PtHf2Se3Te3 (Cm, no. 8); HSE06+D3(BJ); theoretical minimum direct energy gap 0.833 eV
Heusler GaMnCo2 (Fm-3m, no. 225), under biaxial strain of -2% in the (111) plane; WC; magnetic moment per atom 1.02 μ_B/atom [experimental value: unstrained GaMnCo2 (Fm-3m): saturation moment per atom 1.02 μB]
ordered Cd0.5Hg0.5Se0.25Te0.75 (P3m1, no. 156); MACE-MPA-0 (machine-learned potential); elastic stiffness coefficient c44 10.41 GPa; Poisson's ratio (Voigt–Reuss–Hill average) 0.343; polycrystalline P-wave velocity 2.828 km s⁻¹; vt (polycrystal) 1.383 km s⁻¹; elastic Debye temperature θD 140.8 K
PdScSi (P63/mmc, no. 194); N12; formation enthalpy -1.00 eV per atom
ordered Ba0.5Ca0.5PdO3 (Amm2, no. 38); DFT (r2SCAN); theoretical minimum direct energy gap 0.792 eV
CuAuO2 (R-3m); DFT (PBEsol); lowest ω_opt(Γ) (< 0 if imaginary) 119.0 cm^-1
NiPtNb2 (I4/mmm, no. 139); r²SCAN+rVV10; formation enthalpy -0.43 eV per atom
Y3LaO6 (R3, no. 146); DFT (PBEsol); theoretical minimum direct energy gap 4.455 eV
Zr3Si (I4/mmm, no. 139); SevenNet-0 (machine-learned potential); volume 20.3 A^3/atom
PtPd3Ti2Zr2Si4 (Fmm2, no. 42); DFT (PBEsol); polycrystalline P-wave velocity 5.832 km s⁻¹; vt (polycrystal) 2.987 km s⁻¹; elastic Debye temperature θD 384.2 K
NiPtSi (P3m1, no. 156), +1.2% [1-100] uniaxial strain; DFT (r2SCAN); theoretical band gap 0.00 eV [experimental value: unstrained NiPtSi (P-62m): band gap 0 eV (metallic, no gap)]
3R-silver indium oxide, -3% [11-20] uniaxial strain; WC; theoretical band gap 0.22 eV [experimental value: unstrained AgInO2 (R-3m): band gap 2.0 eV]
CdZn3S2Te2 (R3m); DFT (PBEsol); volume 24.7 A^3/atom
Sc2HfZn (P4/mmm); BLYP (remark: doubtful: it includes the strain energy of another functional's geometry); formation enthalpy -0.19 eV per atom
Pb5GeSe6 (C2/m, no. 12); DFT-LDA (remark: doubtful: the gap is so narrow that the bands may be inverted); harmonic mean of the directional hole effective masses 0.108 m0
Mg3RbCs2H9 (R-3m, no. 166), -2% [11-20] uniaxial strain; DFT (r2SCAN) (remark: without LO-TO splitting); highest phonon wavenumber at q = 0 (without LO–TO splitting) 1278 cm^-1
ordered Mg0.8Zn0.2O (R-3m, no. 166); TASK; harmonic mean of the directional hole effective masses 1.346 m0
Mo3SSe5 (P3m1); rVV10; lowest ω_opt(Γ) (< 0 if imaginary) 18.36 cm^-1
ZnNiGe (P4/nmm, no. 129); DFT (PBEsol); electrical resistivity at 300 K 13.7 μΩ-cm
ordered Si0.625Ge0.375 (P-43m, no. 215); GFN1-xTB (tight binding); ΔH_mix from the Fd-3m end members Ge and Si -67.09 meV per atom
GaB2NSb2 (P3m1, no. 156); PET-MAD-S 1.6 (machine-learned potential) (remark: without LO-TO splitting); highest phonon wavenumber at q = 0 (without LO–TO splitting) 899 cm^-1
MoGeSi (P4/mmm, no. 123); DFT (r2SCAN); volume 14.2 A^3/atom
Al2AgCuC2O2Cl8 (P1, no. 1), +1.5% [010] uniaxial strain; HSE06+BSE; binding energy E_bind of the lowest momentum-direct exciton 3.075 eV; lowest optically allowed excitonic transition energy 3.613 eV
AlCa3 (P-6m2, no. 187); DFT (r2SCAN); mass density 1.694 g/cc; mean distance to the closest neighbouring atom 3.373 angstrom; lattice constant a 3.824 angstrom; c-axis lattice parameter 11.40 angstrom; mean distance d_avg of the 12 nearest atoms from the Al site 3.523 angstrom [experimental value: AlCa3 (amorphous): density 1.8 g/cm³]